Simulation summary

yttrium lutetium oxide YLuO3 (P63/mmc)
functional: MACE-MPA-0 (machine-learned potential)
volume per atom: 14.8 A^3/atom

Zn2SeTe (P3m1), (11-20) in-plane biaxial strain of -1.5%
functional: PBEsol
volume per atom: 24.6 A^3/atom

vacancy-ordered double perovskite Cs2PbCl6 (Fm-3m), at 6 GPa
functional: PBE
volume per atom: 26.4 A^3/atom
experimental value: Cs2PbCl6 (Fm-3m) at ambient pressure: volume = 31.39 Å³/atom (diffraction)

Ta (Im-3m)
functional: r²SCAN
volume per atom: 18.1 A^3/atom
experimental value: volume = 18.01 Å³/atom (diffraction)

Dy-Pt-Bi compound DyPtBi (F-43m), (001) in-plane biaxial strain of +1.2%
functional: PBEsol
volume per atom: 25.0 A^3/atom

Ge5Si (Imm2)
functional: RPBE
volume per atom: 24.0 A^3/atom

ThSi2 (Fm-3m)
functional: r2SCAN+SOC
volume per atom: 26.3 A^3/atom
experimental value: ThSi2 (P6/mmm): volume = 19.35 Å³/atom (diffraction)

InGaSeTe (P-6m2), uniaxially strained by +2.4% along [11-20]
functional: PBE+D3(BJ)
volume per atom: 29.9 A^3/atom

InGa3N3As (P3m1), uniaxially strained by +1.2% along [0001]
functional: PET-OMAD-S (machine-learned potential)
volume per atom: 15.0 A^3/atom

cooperite (platinum(II) sulfide)
functional: LDA
volume per atom: 17.9 A^3/atom
experimental value: volume = 18.36 Å³/atom (diffraction)

NbZrCN (R3m), at 5 GPa
functional: MACE-MPA-0 (machine-learned potential)
volume per atom: 11.6 A^3/atom

Nb3Sb (Pm-3n), +1.6% uniaxial strain along [001]
functional: PET-OMat-S (machine-learned potential)
volume per atom: 18.9 A^3/atom
experimental value: unstrained Nb3Sb (Pm-3n): volume = 18.19 Å³/atom (diffraction)